rev-vdW-DF2 run on MoAg2I4O14 in #15 finished: theoretical direct band gap = 1.78 eV
G₀W₀@r2SCAN, plus r2SCAN's shift by spin-orbit coupling run on double perovskite WCaSr2O6 in #14, on the r2SCAN structure finished: theoretical direct band gap = 5.23 eV [measured: band gap 3.51 eV (double perovskite, powder, optical gap quoted from earlier work)]